DFT results

Q: What does RPBE give for ordered LiTa0.5Nb0.5O3 (R3) (remark: doubtful)?
A: The electron band mass is 2.77 m₀.

Task: estimate the DFT-PBE result for GeSi7 (P-43m) (-3.6% biaxial strain in the (001) plane).
Answer: E_strain 29.25 meV/atom and mean in-plane stress σ∥ (positive = tensile) -6.494 GPa

Task: estimate the SCAN result for cubic perovskite lead hafnate.
Answer: calculated bandgap energy 2.80 eV
In experiments on PbHfO3 (perovskite, Pbam), the band gap is 3.4 eV (optical measurement).

Task: estimate the DFT (r2SCAN) result for KF (Fm-3m).
Answer: calculated smallest direct gap 6.911 eV
As measured, it has a band gap of 10.7 eV (rocksalt).

Task: estimate the DFT-PBEsol result for ZnInAlO4 (Imma).
Answer: lowest Γ-point phonon frequency excluding acoustic modes (imaginary reported as negative) 97.85 cm-1, mean clamped-ion dielectric constant 4.128 and long-wavelength index of refraction (isotropic average) 2.032

Task: estimate the DFT (r2SCAN) result for a freestanding sheet of VMoO5 (vanadyl molybdate) (-2% uniaxial strain in its plane, at right angles to a shortest lattice vector) (remark: doubtful).
Answer: net magnetization 0.14 Bohr magnetons per atom

Task: estimate the DFT-PBE result for MnNiP2S6 (C2) (remark: doubtful).
Answer: electron band mass 1.22 m₀

Task: estimate the DFT (r2SCAN) result for zinc-blende indium(III) phosphide (F-43m).
Answer: νH 0.281, Vickers hardness (empirical model) 5.262 GPa, polycrystalline longitudinal sound velocity 4.930 km/s, transverse acoustic velocity vT in polycrystalline form 2.722 km/s and Debye temperature from elastic constants 305.8 K
Experimentally, InP (F-43m) has a Poisson's ratio of 0.292 (isotropic average of measured elastic constants), a Knoop hardness of 535 kgf/mm², or 5.25 GPa (cubic, 298 K), a longitudinal speed of sound of 5.13 km/s, a transverse speed of sound of 3.103 km/s (zincblende, 300 K, one of two shear modes) and a Debye temperature of 321 K (zincblende, 0 K).

Q: What does LAK give for Fe3Co2Mn intermetallic (P4/mmm) (-3% biaxial strain in the (001) plane)?
A: The net magnetization is 2.48 Bohr magnetons per atom.

Q: What does DFT-PBEsol give for SbAs (R3m)?
A: The mean atomic volume is 25.1 A^3/atom.
Experiment gives SbAs (R-3m) a volume of 25.35 Å³/atom (diffraction).

Task: estimate the SevenNet-l3i5 (machine-learned potential) result for the scandium titanium carbide ScTiC2 (R-3m) (+2% uniaxial strain along [0001]).
Answer: E_strain 4.690 meV/atom and axial stress under uniaxial loading (tensile positive) 6.649 GPa

Task: estimate the optB88-vdW result for ordered Mg0.2Cd0.8O (P63mc) (+3.6% shear strain between [11-20] and [0001]) (remark: doubtful: the gap is so narrow that the bands may be crossed or inverted).
Answer: calculated smallest direct gap 0.025 eV

Task: estimate the AM05 result for InBN2 (P3m1).
Answer: mean atomic volume 10.5 A^3/atom

Q: What does rev-vdW-DF2 give for MgCdGe2O4 (P4mm)?
A: The directionally averaged hole effective mass (harmonic mean) is 1.222 m₀.

Task: estimate the HSE06@PBE result for the rhenium sodium chloride ReNa2Cl6 (R-3) (on the lattice of ReAg2Cl6).
Answer: maximum site-projected spin moment 2.209 μB

Task: estimate the DFT-PBE result for CuAu-I-type GaAs0.5Sb0.5.
Answer: mean atomic volume 27.1 A^3/atom

Q: What does DFT (LDA) give for TiF (titanium monofluoride) (P42/mmc) (at 10 GPa)?
A: The density of states within about 0.2 eV of the Fermi energy is 0.984 states/eV per atom and the mean magnitude of the group velocity on the Fermi surface is 2.773 10⁵ m/s.

Q: What does DFT-PBEsol give for trigonal potassium fluorogermanate (+1% uniaxial strain along [0001])?
A: The E_strain is -0.056 meV/atom and the axial stress under uniaxial loading (tensile positive) is 0.389 GPa.

Task: estimate the LAK result for orthorhombic Ni3Sb.
Answer: density of states within about 0.2 eV of the Fermi energy 0.726 states/eV per atom

Task: estimate the DFT-PBEsol result for the lithium hafnium oxide Li8HfO6 (R-3) (+3.6% biaxial strain in the (0001) plane, other dimensions held).
Answer: directionally averaged hole effective mass (harmonic mean) 1.243 m₀, E_strain 14.75 meV/atom and mean in-plane stress σ∥ (positive = tensile) 7.549 GPa

Task: estimate the DFT-PBEsol result for a freestanding sheet of WSSe (-1.5% biaxial strain in its plane) (remark: doubtful).
Answer: E_vac − E_CBM 3.31 eV

Task: estimate the DFT-PBEsol result for the manganese chromium titanium oxide MnCr2TiO6 (R3).
Answer: maximum site-projected spin moment 4.181 μB

Q: What does DFT-PBE give for Mn3S2Se (I-4m2) (remark: not the ground state; doubtful)?
A: The density of states within about 0.2 eV of the Fermi energy is 0.283 states/eV per atom and the spin polarization ratio near the Fermi energy is -27.83 %.

Task: estimate the DFT-PBE result for the lead zirconium tin oxide Pb2ZrSnO6 (P4/mmm).
Answer: mean atomic volume 14.4 A^3/atom

Q: What does DFT (r2SCAN) give for YLuSi2O7 (C2) (on the lattice of LuInSi2O7)?
A: The directionally averaged hole effective mass (harmonic mean) is 2.946 m₀.

Task: estimate the DFT-PBEsol result for Li3PS4 (lithium orthothiophosphate) (I-42m) (at 2.5 GPa) (remark: without LO-TO splitting).
Answer: highest phonon wavenumber at q = 0 (without LO–TO splitting) 543 cm-1

Q: What does rigid-ion Morse (force field) give for the barium zirconium titanium oxide Ba3ZrTi2O9 (Pmm2) (remark: doubtful)?
A: The mean atomic volume is 13.5 A^3/atom.

Q: What does DFT (LDA) give for ordered Ge0.25Si0.75O2 (C2)?
A: The directionally averaged hole effective mass (harmonic mean) is 2.401 m₀.

Q: What does DFT-PBEsol give for Mo3Pt (Pm-3m)?
A: The ρ is 13.26 g/cc, the average distance from each atom to its closest neighbor is 2.775 Å, the a-axis lattice constant is 3.925 Å and the mean Pt-site bond distance (CN = 12) is 2.775 Å.

Task: estimate the MS2 result for zinc-blende ZnS (+1.5% uniaxial strain along [111]).
Answer: mean atomic volume 19.8 A^3/atom
In experiments on unstrained ZnS (F-43m), the volume is 19.78 Å³/atom (diffraction).

Q: What does DFT-PBEsol give for the barium titanium manganese antimonide Ba2TiMnSb4 (I-4m2) (+1.5% shear strain between [110] and [001]) (remark: doubtful)?
A: The density of states within about 0.2 eV of the Fermi energy is 0.522 states/eV per atom, the spin polarization ratio near the Fermi energy is -77.85 %, the maximum site-projected spin moment is 3.567 μB, the E_strain is 0.590 meV/atom and the tangential stress is 0.429 GPa.

Q: What does DFT (LDA) give for HgTe (mercuric telluride) (P3221) (-2.25% uniaxial strain along [1-100])?
A: The E_strain is 1.792 meV/atom and the axial stress under uniaxial loading (tensile positive) is -0.876 GPa.